{"compound": "SmCo2Ge2", "space_group": "I4/mmm", "system": "-0.8% biaxial strain in the (001) plane", "method": "GGA-PBEsol", "net magnetic moment [μB/atom]": 1.16}
{"compound": "rhombohedral SnSi₇", "space_group": "R3m", "method": "PET-OMat-S (machine-learned potential)", "volume [Å³/atom]": 22.1}
{"compound": "cubic hafnium oxysulfide", "space_group": "P2₁3", "system": "biaxial ε∥ = +1.5%, (001) plane", "method": "PET-MAD-S 1.6+D3(BJ) (machine-learned potential)", "volume [Å³/atom]": 15.3}
{"compound": "tetragonal Be₁₂Ti", "system": "biaxial ε∥ = +0.75%, (100) plane", "method": "GGA-PBE", "remark": "doubtful", "energy relative to the unstrained cell [meV/atom]": 0.956}
{"compound": "monoclinic NiPtGeSi", "space_group": "Pm", "method": "BLYP", "remark": "doubtful: it includes the strain energy of another functional's geometry", "formation energy [eV/atom]": -0.31}
{"compound": "LiHFePO5", "space_group": "P-1", "system": "spins alternating (001) planes", "method": "r2SCAN0", "calculated band gap [eV]": 5.08}
{"compound": "rhombohedral Fe₃AsO₇", "space_group": "R3m", "system": "ferromagnetic", "method": "HSEsol", "net magnetic moment [μB/atom]": 1.36}
{"compound": "cubic Pb₂HfTiO₆", "space_group": "Fm-3m", "method": "mBJ", "calculated smallest direct gap [eV]": 3.242}
{"compound": "SiO2", "space_group": "Pna21", "method": "GGA-PBE", "longest distance from Si to its first shell of neighbours [Å]": 1.627}
{"compound": "tetragonal KRbSeBr₆", "space_group": "P4/nmm", "method": "GGA-PBE", "energy relative to the I-4m2 order [meV/atom]": -0.551}
{"compound": "cubic Hf₃TiO₈", "space_group": "Pm-3m", "method": "r²SCAN", "calculated smallest direct gap [eV]": 1.970}
{"compound": "orthorhombic Sn₂SSe", "space_group": "Pmn2₁", "system": "1.5 GPa", "method": "HSE", "calculated smallest direct gap [eV]": 1.229}
{"compound": "trigonal ZrTa₅C₆", "space_group": "P-3m1", "method": "GGA-PBE", "remark": "doubtful: it includes the strain energy of another functional's geometry", "formation energy [eV/atom]": -0.75}
{"compound": "tetragonal Al₂MoO₆", "space_group": "P4₂/mnm", "method": "r²SCAN", "volume [Å³/atom]": 9.6}
{"compound": "monoclinic Cd₂ZnSSe₂", "space_group": "Cm", "system": "biaxial ε∥ = +1%, (100) plane", "method": "HSE06@PBE", "remark": "doubtful: the k-mesh, or the interpolation on it, may be too coarse", "calculated smallest direct gap [eV]": 1.611}
{"compound": "monoclinic MoNb₇N₈", "space_group": "P2/m", "method": "PET-OMat-S (machine-learned potential)", "lowest optical phonon at the zone centre (negative if imaginary) [cm⁻¹]": -212.3}
{"compound": "filled skutterudite LaFe₄P₁₂", "system": "-2.4% strain applied along the [111] axis", "method": "GGA-PBE", "lattice constant a [Å]": 7.811, "density [g/cm³]": 5.118, "mean distance to the nearest neighbour [Å]": 2.283, "shortest distance from P to its first shell of neighbours [Å]": 2.231, "longest distance from P to its first shell of neighbours [Å]": 2.373, "mean transverse strain [%]": 0.511, "lab value": "unstrained LaFe4P12 (Im-3): a = 7.832 Å (powder), density 5.08 g/cm³ (X-ray density, X-ray diffraction)"}
{"compound": "orthorhombic GeSiO₄", "space_group": "Cmmm", "system": "+1.2% strain applied along the [001] axis", "method": "rigid-ion Morse (force field)", "energy relative to the unstrained cell [meV/atom]": 1.606, "uniaxial stress, positive in tension [GPa]": 4.777}
{"compound": "monoclinic Sc₂GaN₃", "space_group": "C2/m", "method": "DFT-LDA", "remark": "doubtful: it includes the strain energy of another functional's geometry", "formation energy [eV/atom]": -1.67}
{"compound": "B2 TiPt", "space_group": "Pm-3m", "method": "BLYP", "density of states within about 0.2 eV of the Fermi level [states/eV per atom]": 1.573, "mean Fermi velocity [10⁵ m/s]": 3.561}
{"compound": "monoclinic HfGeSi₂O₈", "space_group": "C2/m", "method": "GGA-PBEsol", "calculated band gap [eV]": 3.24}
{"compound": "NbWS₄", "system": "2D slab", "method": "GFN1-xTB (tight binding)", "density of states within about 0.2 eV of the Fermi level [states/eV per atom]": 0.796}
{"compound": "tetragonal chromium niobate", "space_group": "I-4m2", "system": "biaxial ε∥ = +2%, (001) plane", "method": "revTPSS", "net magnetic moment [μB/atom]": 0.50}
{"compound": "monoclinic SrHo₂Ni₂P₄", "space_group": "C2/c", "method": "GGA-PBE", "formation energy [eV/atom]": -0.99}